VReS3Te [P3m1] by PBE+D3(BJ) => formation energy -0.5 eV per atom
MoIrSi (molybdenum iridium silicide) [F-43m] by PET-OMat-S (machine-learned potential) => formation energy -0.3 eV per atom
IrPtGeSi [Pmn21] by r²SCAN => formation energy -0.6 eV per atom
Mg4ZrSnO8 (magnesium zirconium tin oxide) [P2/m] by r²SCAN => formation energy -2.9 eV per atom
LiAuCu [Imma] by LDA => formation energy -0.2 eV per atom
InGa3Al2Sb6 (indium gallium aluminum antimonide) [Cm] by GGA-PBEsol => formation energy -0.1 eV per atom
Mg2GeSiN4 [P2_1] by optB88-vdW (remark: doubtful: it includes the strain energy of another functional's geometry) => formation energy -1.1 eV per atom
LiNb2O5 (lithium niobium oxide) [Pmmn] by PBE+D3(BJ) => formation energy -2.5 eV per atom
Gd2AuSn4 intermetallic [P-4m2] by GGA-PBEsol => formation energy -0.6 eV per atom
In2GeSiO7 [Cm] by GGA-PBE => formation energy -1.9 eV per atom
CdRuPSb [R3m] by GGA-PBE => formation energy 0.1 eV per atom
Pt3TeSSe4 [Cm] by LDA (remark: doubtful: it includes the strain energy of another functional's geometry) => formation energy -0.4 eV per atom
TaB2 [P63/mmc] by MACE-MPA-0 (machine-learned potential) => formation energy -0.7 eV per atom; vs measured: TaB2 (P6/mmm): formation enthalpy = -50.2 kcal/mol
La2ScHf intermetallic [Pmm2] by SCAN (remark: doubtful: it includes the strain energy of another functional's geometry) => formation energy 0.3 eV per atom
Cu2In2Se3S [C2] by WC => formation energy -0.4 eV per atom
K4PtNiH4 [P4/mmm] by GGA-PBE => formation energy -0.1 eV per atom
S2SiO6 [P2_1/c] by SevenNet-l3i5 (machine-learned potential) => formation energy -1.5 eV per atom
SbTaC2 [P3m1] by LDA (remark: doubtful: it includes the strain energy of another functional's geometry) => formation energy 0.7 eV per atom
thorium monosilicide [P6_3/mmc], starting from the NiAs-type structure by MACE-MPA-0 (machine-learned potential) => formation energy -0.3 eV per atom; vs measured: ThSi (Pnma): formation enthalpy = -126 kJ/mol (298 K)
AlB2-type titanium diboride by rev-vdW-DF2 => formation energy -1.1 eV per atom; vs measured: formation enthalpy = -323.9 kJ/mol
Ba2HfPbO6 (barium hafnium lead oxide) [P4/mmm] by PW91 (remark: doubtful: it includes the strain energy of another functional's geometry) => formation energy -2.7 eV per atom
Li2AgF3 (lithium silver fluoride) [P-3m1] by SCAN (remark: doubtful: it includes the strain energy of another functional's geometry) => formation energy -2.5 eV per atom
AlSi2Se6 [C222] by SCAN (remark: doubtful: it includes the strain energy of another functional's geometry) => formation energy -0.2 eV per atom
Si3Sb4 [P6_3] by GGA-PBEsol => formation energy 0.4 eV per atom
Au3Ga3Sb2 (gold gallium antimonide) [Pmm2] by revTPSS (remark: doubtful: it includes the strain energy of another functional's geometry) => formation energy 0.0 eV per atom
FeCoNi2 intermetallic [Cmmm] by PET-OMat-S (machine-learned potential) => formation energy 0.0 eV per atom
AlB7N8 [Cm] by LDA (remark: doubtful: it includes the strain energy of another functional's geometry) => formation energy -1.3 eV per atom
Zr4CN3 [Cmmm] by revTPSS (remark: doubtful: it includes the strain energy of another functional's geometry) => formation energy -1.7 eV per atom
MgPr2Ni2 intermetallic [P4/mbm] by GGA-PBE => formation energy -0.3 eV per atom
Ti3Fe3Sn2 intermetallic [P-6m2] by revTPSS (remark: doubtful: it includes the strain energy of another functional's geometry) => formation energy -0.2 eV per atom
tantalum trialuminide [P4/mmm] by PET-OMAD-S (machine-learned potential) => formation energy -0.1 eV per atom; vs measured: TaAl3 (I4/mmm): formation enthalpy = -95.3 kJ/mol, or -0.247 eV/atom (298 K, Knudsen effusion mass spectrometry)
GeSb2S2Te2 [R3m] by LDA => formation energy -0.1 eV per atom